{"formula": "LiPdPt2B", "sg": "P-62m", "xc": "r²SCAN+rVV10", "cell volume per atom [Å3/atom]": 13.6}
{"formula": "Sm3Ga5HfO14", "sg": "P3", "xc": "r2SCAN", "cell volume per atom [Å3/atom]": 12.7}
{"formula": "YH3", "sg": "P63/mmc", "xc": "r2SCAN", "cell volume per atom [Å3/atom]": 9.6, "experiment": "YH3 (P-3c1): volume = 9.57 Å³/atom (diffraction)"}
{"formula": "Li2CaHfF8", "sg": "I-4", "xc": "r2SCAN", "cell volume per atom [Å3/atom]": 11.3, "experiment": "volume = 11.43 Å³/atom (diffraction)"}
{"formula": "RbZnP", "sg": "P63/mmc", "xc": "r2SCAN", "cell volume per atom [Å3/atom]": 26.1}
{"formula": "Li2Rh3Ge", "sg": "R-3m", "xc": "r2SCAN", "cell volume per atom [Å3/atom]": 15.3}
{"formula": "AgSn5As3P", "sg": "R3m", "xc": "r²SCAN+rVV10", "cell volume per atom [Å3/atom]": 23.2}
{"formula": "HfAu", "sg": "P4/nmm", "xc": "r2SCAN", "cell volume per atom [Å3/atom]": 19.3}